Calculated properties

Calculations on HfTe7Se8O32 in P1 with r2SCANh yield a theoretical E_gap with SO coupling of 4.08 eV, a D_calc of 4.96 g/cm3 and an energy above the lowest-energy combination of other phases of 17 meV/atom.
With the study of a defect (r2SCAN+rVV10, against HSE06's band edges), we obtain for interstitial cobalt in ordered Cd0.875Zn0.125Te in F-43m a defect formation energy at mid-gap under the most favorable growth conditions of 1.85 eV and an interstitial E_f at E_F = E_g/2 (elemental chemical potential) of 1.85 eV.
Calculations on Li2PbGeS4 in I-42m with HSE06+D3 yield a formation energy from the elements of -0.96 eV atom⁻¹.
With an optimally tuned hybrid with spin-orbit coupling, we obtain for chernovite-(Y) (yttrium arsenate) a theoretical band gap E_g of 7.41 eV.
Calculations on TlIn3S5 in C2/m with r2SCAN, without spin-orbit coupling, at 300 K yield an electron density-of-states effective mass of 1.16 m0 and a hole DOS mass of 3.46 m0.
Calculations on Sr5Tl3 in I4/mcm with HSE06 yield a theoretical band gap E_g of 0.00 eV.
With r2SCAN, we obtain for Ti2SnO5 in Pmmn a total magnetic moment per atom of 0.00 μB per atom.
Calculations on BeGeAsP in Cc with r2SCAN+rVV10 yield a mean atomic volume of 18.5 Å³/atom.
With r2SCAN+rVV10, we obtain for Rb3Pd4F12 in Im-3m a theoretical band gap E_g of 0.00 eV.
With optB86b-vdW, we obtain for Bi3InS6 in P2_1/m a D_calc of 6.37 g/cm3 and an energy above the lowest-energy combination of other phases of 38 meV/atom.
With r2SCAN+rVV10, we obtain for Ag3Hg2In3Te8 in P-4 a D_calc of 6.40 g/cm3, an energy above the lowest-energy combination of other phases of 2 meV/atom and a cohesive energy of the solid of 2.70 eV atom⁻¹.
Calculations on a (10-11)-oriented YNbN2 surface in P6_3/mmc with r2SCAN yield a work function φ of 3.09 eV.
Calculations on a (100)-oriented alpha-Zr5Si4 surface with r2SCAN yield a γ_surf of 2.00 J/m².
With r2SCAN+rVV10, we obtain for a (210)-oriented CaAuBi surface in F-43m a γ_surf of 0.89 J/m².
Calculations on antiperovskite Pr3InN in Pm-3m with r2SCAN yield a ΔE for the lowest-energy site swap of two unlike atoms of 5.10 eV.
Calculations on ThNI in P4/nmm with HSE06 yield a theoretical band gap E_g of 3.72 eV.
With r2SCAN, we obtain for Ti3Al2 in R-3m a mean atomic volume of 16.5 Å³/atom.
Calculations on Sn(SeO3)2 in Pa-3 (no spin) with r2SCAN yield a formation energy from the elements of -1.14 eV atom⁻¹.
Calculations on K3Tb(PO4)2 in P-3m1 with HSE06 (remark: 4f levels left out) yield a theoretical direct gap E_g^dir of 6.79 eV and a theoretical E_gap with SO coupling of 6.69 eV.
With RPBE, we obtain for a (100)-oriented Fe17Ni12 surface in I-43m an E_ad of O using RPBE of -0.422 eV.
Calculations on Lu2Mn2Si2C in C2/m with r2SCAN yield a total magnetic moment per atom of 0.00 μB per atom.
With r2SCAN, we obtain for a (11-20)-oriented Sr12CaAu7 surface in R-3 a work function φ of 2.57 eV.
Calculations on La6Ir2Cu in P-31m with r2SCAN yield a total magnetic moment per atom of 0.00 μB per atom.
Calculations on Zn3Mn9O16 in P-4m2 with HSE06 yield a theoretical band gap E_g of 2.92 eV.
Calculations on strontium thorate in Pnma with r2SCAN yield a Wulff-averaged surface energy of 1.00 J/m², a Wulff area fraction of the main facet family of 43 %, a flatness of the equilibrium crystal shape of 1.032, an elongation of the Wulff polyhedron of 1.02, a Wulff shape sphericity Ψ of 0.93 and a formation energy of a 5-nanometer particle of -3.494 eV atom⁻¹.
With r2SCAN, we obtain for lanthanum niobate in I4_1/a a mean atomic volume of 14.2 Å³/atom. Experiment gives LaNbO4 (C2/c) a volume of 13.85 Å³/atom (diffraction).
Calculations on Ag2HgO2 in P4_32_12 with r2SCAN yield a D_calc of 9.19 g/cm3, an energy above the lowest-energy combination of other phases of -19 meV/atom and a cohesive energy of the solid of 2.65 eV atom⁻¹.
With r2SCANh, we obtain for Mg8Ga16Si8As31P in Cm a formation energy from the elements of -0.45 eV atom⁻¹.
With r2SCAN, we obtain for Ag4TeO5 in C2/c a formation energy from the elements of -0.54 eV atom⁻¹.
Calculations on Ba2Si5N8 in Pmn21 with HSE06 yield a theoretical band gap E_g of 4.16 eV. As measured, it has an optical gap of 4.0 eV (approximate, reflection spectra).
With HSE06, we obtain for BiInSeS2 in P2_1/m a theoretical band gap E_g of 1.82 eV.
Calculations on La3BiS6 in R-3 with r2SCAN yield a D_calc of 4.57 g/cm3, an energy above the lowest-energy combination of other phases of 44 meV/atom and a cohesive energy of the solid of 5.12 eV atom⁻¹.